Calculated properties

Within GGA-PBE, gold tantalum telluride (AuTaTe3) [Cmcm, #63] is found to have a volume of 26.2 Å³ per atom. In experiments on ZrNi3 (P63/mmc), the volume is 13.13 Å³/atom (diffraction). Within r2SCAN meta-GGA, ZrNi3 [R-3m] (no spin) is found to have a volume of 12.8 Å³ per atom. beryllium aluminum oxide (Be2Al2O5) [Cmc2_1, #36] was studied in r2SCAN meta-GGA, where its volume equals 9.4 Å³ per atom. lead molybdenum selenide (PbMoSe3) [Pma2, #28] was studied in r2SCAN+rVV10, where its volume equals 24.1 Å³ per atom. Within GGA-PBEsol, ordered LiMg0.75Hg0.25As [P-43m, #215] is found to have a volume of 19.6 Å³ per atom. silver tetracyanoaurate (AgAu(CN)4) [P2/c, #13] was studied in r2SCAN meta-GGA, where its volume equals 19.6 Å³ per atom. Within GGA-PBE, Nd3Mg intermetallic [Fm-3m, #225] is found to have a volume of 32.4 Å³ per atom. Within GGA-PBE, potassium yttrium hydride (K2Y2H7) [R-3m, #166] is found to have a volume of 15.5 Å³ per atom. When Cs2TiF6 (P-3m1) is measured, the volume is 18.59 Å³/atom (295 K, diffraction). cesium hexafluorotitanate (Cs2TiF6) [Fm-3m, #225] was studied in r2SCAN+U, where its volume equals 20.5 Å³ per atom. Within r2SCAN meta-GGA, lithium magnesium oxide (Li14MgO8) [F-43m, #216] is found to have a volume of 8.6 Å³ per atom. Within HSE06+D3, MgSiO2(OH)2 [P2_1/c, #14] is found to have a volume of 6.9 Å³ per atom. Within r2SCAN meta-GGA, sodium lead scandium fluoride (NaPbScF6) [C2/c, #15] is found to have a volume of 14.2 Å³ per atom.